According to PBEsol, Nb6CrOsRu4 (#71) has a calculated energy gap of 0.00 eV.
At the N12 level, ScTaCoSi2 (#12) shows a mean density of states in a window of roughly ±0.2 eV centred on EF of 0.684 states/eV per atom.
At the PBEsol level, BaIn2O4 (#11) (+0.8% isotropic strain within the (100) plane) shows an electron band mass of 0.32 m_0.
According to rMS-RPBEl, GdC2 (C2/c) has a mean density of states in a window of roughly ±0.2 eV centred on EF of 0.278 states/eV per atom, a spin polarisation of the electronic states near the Fermi level of -14.38 % and a highest spin magnetic moment among all atomic sites of 6.805 Bohr magnetons.
At the HSEsol level, N2S3O (Cc) shows a calculated energy gap of 3.06 eV.
At the HSE06 level, MgPt5Sn (#123) shows a calculated energy gap of 0.00 eV.
At the LDA level, Pd3SeS5 (R3) (+2% biaxial strain in the (0001) plane) shows a mean density of states in a window of roughly ±0.2 eV centred on EF of 0.356 states/eV per atom.
According to HSE06, MnFe2Si (Fm-3m) (+1% biaxial strain in the (001) plane) has a net magnetization of 1.86 μB/atom. When unstrained MnFe2Si (Fm-3m) is measured, the saturation moment per atom is 0.65 μB (magnetization).
At the optB88-vdW level, Y7Ni2TeSe (#44) (+1% strain applied along the [001] axis) (remark: doubtful: the average over energy may be far from the value at the Fermi level itself, and can even change the other way) shows a mean density of states in a window of roughly ±0.4 eV centred on EF of 0.944 states/eV per atom.
At the MS0 level, PbHg2Zn2Se5 (R3m) (remark: doubtful: the gap is so narrow that the bands may be crossed or inverted) shows a calculated energy gap of 0.06 eV.
According to PBEsol, MnFe2Si3 (#65) has a longitudinal sound velocity vl (polycrystalline) of 7.864 km/s, a polycrystalline transverse sound velocity of 4.486 km/s and a Debye temperature derived from elastic moduli of 633.5 K.
According to HSE06, SrMg2Au2In2 (R-3m) has a calculated energy gap of 0.00 eV.
At the r2SCAN level, L10 VRh (3 GPa) shows a relative change in volume ΔV/V0 of -1.155 %.
According to PET-OMAD-S (machine-learned potential), CaRu2BSi2 (#123) has an enthalpy of formation of -0.59 eV/atom.
At the PBEsol level, CdCr2TiO6 (#146) shows a volume of 10.4 Å^3/atom.
According to PBEsol, Sc2Se3 (Fddd) (-1% biaxial strain in the (001) plane) has a strain-induced change in total energy of 1.914 meV per atom and a half-trace of the in-plane stress tensor (compression negative) of -1.162 GPa.
At the MACE-MPA-0 (machine-learned potential) level, NiTi2S4 (C2/m) (at 2 GPa) shows a volume of 15.8 Å^3/atom.
According to r2SCAN, Mg2Ni10As3P (#5) (+3% biaxial strain parallel to (010), zero out-of-plane strain) has a nearest-neighbor distance averaged over all atoms of 2.338 angstrom, a minimum distance from Ni to its nearest neighbors of 2.194 angstrom and a longest Ni–X distance (X = first-shell neighbor) of 2.778 angstrom.
At the r2SCAN level, Li3RhH6 (#12) shows a calculated minimum direct energy gap of 4.062 eV.
At the PBEsol level, PbMn2STe2 (#44) (remark: not the ground state) shows a net magnetization of 1.64 μB/atom.
According to rVV10, CH8N4O4S (#2) (1 GPa) has a calculated energy gap of 5.12 eV.
According to SevenNet-0 (machine-learned potential), NaAg3HfTe4 (#215) (+0.8% strain applied along the [001] axis) has a volume of 33.3 Å^3/atom.
According to PBEsol, UAuCu4 (#216) (+1.6% strain applied along the [001] axis) (remark: not the ground state) has a calculated energy gap of 0.00 eV. Measurements on unstrained UAuCu4 (AuBe5 type, F-43m) find a band gap of 0 eV (a metal, no gap).
According to HSE06+D3, NbS3-I (P-1) has a calculated energy gap of 1.17 eV. Experiment gives NbS3 (P-1) a band gap of 1.0 eV (photoconduction edge).
According to r2SCAN-L, AlSiO3 (#162) has a hole effective mass mh* harmonically averaged over directions of 0.916 m_0.
According to MVS, Al2Ti2O7 (C2/c) (+2.25% uniaxial strain along [001], other dimensions held) has a calculated energy gap of 4.10 eV.
At the HSE06 level, PbTeWO6 (P3) shows a volume of 15.7 Å^3/atom.
At the PBEsol level, MnNi6Ga (#123) (uniaxial ε_[001] = -2.4%, ε⊥ = 0) shows a strain-induced change in total energy of 5.849 meV per atom and a uniaxial stress (tension positive) of -7.069 GPa.
At the HSE06 level, K2BaSnI6 (#146) shows a calculated minimum direct energy gap of 3.676 eV.
At the r2SCAN+D3(BJ) level, C6H5IN2 (#2) (4 GPa) shows an electron band mass of 1.24 m_0.
According to PBEsol, AgBGe4N4 (#215) has a crystal density of 2.595 g/cc, a nearest-neighbor distance averaged over all atoms of 1.723 angstrom, an a-axis lattice constant of 6.677 angstrom and an average distance from the Ge site to the atoms in its nearest-neighbour shell of 1.636 angstrom.
At the SevenNet-0 (machine-learned potential) level, KLi2AcBi2 (P-3m1) shows an enthalpy of formation of -0.66 eV/atom.